Computed values

| Formula | Symmetry | Case | Method | Remark | Result | expt. |
|---|---|---|---|---|---|---|
| RhPt2Cu4Ni | I4/mmm | biaxial ε_∥ = -1.5%, (001) plane | PBEsol | - | cell volume per atom 12 A^3/atom | - |
| CoGe2 | P42/mnm | - | r²SCAN+SOC | - | computed bandgap energy 0.0 eV | CoGe2 (phase not stated): band gap = 0 eV (metallic, no gap) |
| Ti5Mg3 | Cmmm | - | HISS+SOC | - | density of states N(E) averaged over approximately E_F ± 0.2 eV 0.835 states/eV per atom | - |
| Mn2Mo3Pt2Ni3 | P4/mmm | -2% biaxial strain in the (110) plane | r2SCAN | doubtful | density of states N(E) averaged over approximately E_F ± 0.2 eV 0.746 states/eV per atom; DOS spin polarization near E_F -5.23 %; largest local magnetic moment (spin contribution) 3.865 Bohr magnetons; average of the two in-plane principal stresses (tension taken as positive) -6.061 GPa | - |
| HfZrAg | I4mm | - | N12 | - | incompressibility 112 GPa | - |
| SbB4P5 | R3m | - | PET-MAD-S 1.6 (machine-learned potential) | without LO-TO splitting | ω_max(Γ) 813 cm-1 | - |
| USb2 | P4/nmm | ε_[100] = +0.5%, uniaxial | r2SCAN | doubtful: the cells may be in different spin or electronic states, so their differences needn't come from the stated change | density of states N(E) averaged over approximately E_F ± 0.4 eV 1.373 states/eV per atom; largest local magnetic moment (spin contribution) 2.111 Bohr magnetons | unstrained USb2 (P4/nmm): ordered moment = 1.9 μB (single crystal, for U, elastic neutron scattering) |
| orthorhombic-I ZrO2 | Pbca | - | evGW0@PBEsol | - | computed bandgap energy 5.5 eV | ZrO2 (phase not stated): band gap = 5.7 eV (approximate) |
| Sr3Cr2O8 | R-3m | - | r2SCAN | - | cell volume per atom 14 A^3/atom | volume = 13.89 Å³/atom (diffraction) |
| RbNa2Li3P2 | R-3m | - | PBEsol | - | conduction-band effective mass 0.17 m0 | - |
| CdGa4Sb4S | R3m | +2.4% uniaxial deformation along [11-20], cell otherwise fixed | WC | - | energy relative to the unstrained structure 4.541 meV/atom; tension-positive uniaxial stress 2.104 GPa | - |
| Ba4Bi2S | I4/mmm | - | mBEEF | - | direction-averaged hole mass m_h (harmonic mean) 0.474 m0 | - |
| CoGeO3 | R32 | - | r2SCAN | - | magnetization M 0.6 Bohr magnetons per atom | - |
| CdPb3S3Se | R3m | - | SevenNet-0 (machine-learned potential) | - | cell volume per atom 26 A^3/atom | - |
| ZrNb3Os | R3m | - | revTPSS | - | density of states N(E) averaged over approximately E_F ± 0.2 eV 0.896 states/eV per atom | - |
| Fe3Pd | Immm | - | PBEsol | - | lowest q = 0 optical phonon frequency ν_opt (minus sign if imaginary) 127.9 cm-1 | - |
| TiVCSi | P-3m1 | - | HSE12s | - | cell volume per atom 12 A^3/atom | - |
| Pt2B | Pnnm | under 4 GPa | LDA | - | density of states N(E) averaged over approximately E_F ± 0.2 eV 0.248 states/eV per atom | - |
| Sc5InGaN7 | R3m | - | PET-OMat-S (machine-learned potential) | - | lowest q = 0 optical phonon frequency ν_opt (minus sign if imaginary) 68.93 cm-1 | - |
| Sc4In3N7 | I4/mmm | under 6 GPa | PBEsol | - | strong optical absorption onset E_onset at 10 μm⁻¹ 2.616 eV; optical reflectivity at a wavelength of 589 nm 29.82 %; 589 nm refractive index 3.361; Im(ñ) at 589 nm 0.372; 193 nm refractive index 2.547; Im(ñ) at 193 nm 1.606 | - |
| Zr2IClBr4 | Cm | - | HSE06+D3 | - | computed bandgap energy 1.1 eV | - |
| Al6GaP4As3 | R3m | biaxial ε_∥ = -0.8%, (0001) plane | HSE06 | - | computed direct band gap 2.769 eV; energy relative to the unstrained structure 1.711 meV/atom; average of the two in-plane principal stresses (tension taken as positive) -1.565 GPa | - |
| Si5C3 | P-4m2 | under 3 GPa | vdW-DF-C09 | doubtful | density of states N(E) averaged over approximately E_F ± 0.2 eV 0.233 states/eV per atom | - |
| ScV2Al4 | I4/mmm | under 8 GPa | PBEsol | - | cell volume per atom 15 A^3/atom | - |
| Ti2Nb2CN | P3m1 | - | HSE06 | - | density of states N(E) averaged over approximately E_F ± 0.2 eV 0.457 states/eV per atom | - |
| Pd2Pb | P63/mmc | - | PBEsol | doubtful: the average over energy may be far from the value at the Fermi level itself, and can even change the other way | density of states N(E) averaged over approximately E_F ± 0.2 eV 0.483 states/eV per atom | - |
| Ni2W2Si3Ge | P4mm | +4.5% shear strain between [100] and [001] | LDA | - | density of states N(E) averaged over approximately E_F ± 0.2 eV 0.737 states/eV per atom | - |
| VBiO3 | Pm-3m | - | r²SCAN+SOC | not the ground state | magnetization M 0.3 Bohr magnetons per atom | - |
| Pb2W2N5 | C2/m | - | PET-OMAD-S (machine-learned potential) | - | Hill shear modulus 33.11 GPa; polycrystalline Young's modulus (Hill) 87.52 GPa; polycrystalline Poisson's ratio ν (Hill average) 0.322; longitudinal sound speed in the polycrystalline material 3.603 km s⁻¹; polycrystalline shear wave velocity 1.847 km s⁻¹; θ_D from elastic constants 243.4 K | - |
| ordered CdSe0.5Te0.5 | P-4m2 | - | LDA | - | conduction-band effective mass 0.04 m0 | - |
| SnGe4C | Cm | - | PET-OMAD-S (machine-learned potential) | - | incompressibility 78 GPa | - |
| Ti4AuC2As | P-6m2 | - | vdW-DF-cx | - | density of states N(E) averaged over approximately E_F ± 0.2 eV 0.730 states/eV per atom | - |